Simulation summary

HSE06 fit to orders predicts that LiFe$_{5}$O$_{8}$ [P4$_{3}$32] (transition: Curie) has a Curie temperature T$_{C}$ in the mean-field approximation (energy-mapping method, HSE06) of 991 K, a Curie–Weiss temperature Θ$_{CW}$ from a spin-model fit to HSE06 energies of magnetic orders of -1036 K, a HSE06 spin-wave bandwidth from exchange constants fitted to magnetic orderings of 123 meV and a spin-wave stiffness D from HSE06 energy mapping of 875 meV Å². r²SCAN gives Mn$_{2}$CuGa [P4/mmm] a ρ$_{calc}$ of 7.37 g/cm^3 and a density of states at the Fermi energy of 0.408 per eV per atom. r²SCAN gives the (110) surface of ZrPd2Pt [Cmcm] a WF of 4.91 eV. r²SCAN gives Ba$_{2}$AgC [P-1] a ρ$_{calc}$ of 4.61 g/cm^3, a decomposition energy ΔE$_{d}$ (compound minus competing phases) of 34 meV per atom, an E$_{coh}$ of 3.80 eV atom⁻¹ and a density of states at the Fermi energy of 0.73 per eV per atom. r²SCAN predicts that SrNb$_{2}$S$_{6}$ [P-31m] (no spin) has a ρ$_{calc}$ of 3.45 g/cm^3 and an E$_{coh}$ of 4.90 eV atom⁻¹. r²SCAN predicts that GeV$_{2}$O$_{4}$ [Fd-3m] has an average volume per atom of 10.6 Å^3/atom. r2SCAN+rVV10 predicts that CoMnSe$_{3}$ [P-3] has a largest local moment of 4.01 μ_B, a magnetization of 0.49 T, a Fermi-level spin polarization magnitude of 81 % and an energy by which FM order is favored over the best competing order of 6 meV per magnetic atom. r²SCAN predicts that W$_{2}$N$_{3}$ [P6$_{3}$/mcm] (no spin) has a computed E$_{g}$ of 0.00 eV. r²SCAN gives a (010)-oriented surface of Ti$_{3}$BC$_{2}$ [Cmcm] a WF of 4.29 eV. r2SCAN+rVV10 gives Cu$_{4}$OI$_{2}$ [Cmme] a formation energy from the elements of -0.27 eV atom⁻¹. r²SCAN predicts that Y$_{5}$N$_{4}$ [R-3m] has an average volume per atom of 19.1 Å^3/atom. Experiment gives BaYCuTe3 (Cmcm) a volume of 30.44 Å³/atom (diffraction). r2SCAN+rVV10 gives BaYCuTe$_{3}$ [Cmcm] an average volume per atom of 30.9 Å^3/atom. r2SCAN+rVV10 gives Pb$_{3}$Se$_{4}$ [P2] a total magnetic moment per atom of 0.00 μB per atom. r²SCAN gives a (10-12)-oriented surface of Lu$_{2}$Fe$_{9}$Ga [P-6m2] a surface formation energy of 1.97 J/m2. r²SCAN gives Mg$_{6}$SiO$_{8}$ [Fm-3m] an average volume per atom of 9.6 Å^3/atom. r2SCAN+rVV10 gives Ti$_{3}$Te$_{7}$ [P2$_{1}$/m] a formation energy from the elements of -0.73 eV atom⁻¹. r²SCAN predicts that Na$_{3}$Mg$_{2}$Hf$_{2}$O$_{6}$N [C2/m] has a ρ$_{calc}$ of 6.14 g/cm^3 and an E$_{coh}$ of 5.62 eV atom⁻¹. r²SCAN predicts that Zr$_{3}$O$_{2}$ [R3m] has a ρ$_{calc}$ of 6.76 g/cm^3, a decomposition energy ΔE$_{d}$ (compound minus competing phases) of 31 meV per atom and an E$_{coh}$ of 6.87 eV atom⁻¹. r²SCAN predicts that W3O5 [Pnma] has a computed E$_{g}$ of 0.61 eV. PBEsol gives Mo$_{9}$Ge [C2/m] a density of states at the Fermi energy of 0.56 per eV per atom. r2SCAN+rVV10 predicts that GeV2O7 [P21/c] has a formation energy from the elements of -2.28 eV atom⁻¹. r2SCAN+rVV10 gives TiSn$_{3}$Sb$_{5}$ [Pmmm] a ρ$_{calc}$ of 6.89 g/cm^3, a decomposition energy ΔE$_{d}$ (compound minus competing phases) of 58 meV per atom and an E$_{coh}$ of 3.36 eV atom⁻¹. r²SCAN gives CuNbPtS4 [I-4] a total magnetic moment per atom of 0.00 μB per atom. HSE06 predicts that Cs$_{3}$TlSc$_{2}$Te$_{6}$ [C2/c] has an average volume per atom of 47.5 Å^3/atom.